Calculated properties

Task: estimate the r2SCAN+D3(BJ) result for LiS8 (#2) (pressure: 6 GPa).
Answer: volume 17.8 A^3/atom

Experimentally, SiS2 (I-42d) has a volume of 21.34 Å³/atom (diffraction).
Task: estimate the PET-MAD-S 1.6 (machine-learned potential) result for SiS2 (Pna21).
Answer: volume 22.1 A^3/atom

Q: What does r2SCAN+rVV10 give for GaPOS3 (P1) (-1.2% uniaxial strain along [001])?
A: The volume is 20.2 A^3/atom.

Task: estimate the HSE06+D3(BJ) result for C4O6 (#14).
Answer: volume 11.9 A^3/atom

Task: estimate the r2SCAN result for Ti6CN5 (#164).
Answer: volume 9.6 A^3/atom

Q: What does r2SCAN+D3(BJ) give for SnPtS2Te2 (#10) (uniaxial [100] strain of -2.4%)?
A: The volume is 25.3 A^3/atom.

Task: estimate the SevenNet-l3i5 (machine-learned potential) result for ScNaO2 (R-3m).
Answer: volume 14.5 A^3/atom

Task: estimate the PBEsol result for LaCo2B2 (#139) (pressure: 3 GPa).
Answer: volume 12.6 A^3/atom

Task: estimate the r2SCAN result for Ca2SSe (#166) (uniaxial [0001] strain of +1.5%).
Answer: volume 24.9 A^3/atom

In the lab, NbPS (Immm) shows a volume of 16.08 Å³/atom (diffraction).
Task: estimate the HSE06 result for NbPS (Immm).
Answer: volume 16.0 A^3/atom

Task: estimate the r2SCAN result for RbNaMg2As2 (#99).
Answer: volume 27.0 A^3/atom

In the lab, SbNS2Cl6 (Immm) shows a volume of 26.22 Å³/atom (diffraction).
Task: estimate the HSE06+D3 result for SbNS2Cl6 (#71).
Answer: volume 27.3 A^3/atom

Q: What does PBEsol give for Cs2AuCl (#225)?
A: The volume is 35.1 A^3/atom.

Q: What does PBEsol give for Ru5Cu3 (#187)?
A: The volume is 12.8 A^3/atom.

Measurements on unstrained ZnAl2O4 (Fd-3m) find a volume of 9.44 Å³/atom (diffraction).
Task: estimate the mBEEF result for ZnAl2O4 spinel (#227) (uniaxial [110] strain of -1.5%).
Answer: volume 9.4 A^3/atom

Task: estimate the rSCAN result for BaPbCl4 (P4/mmm).
Answer: volume 30.3 A^3/atom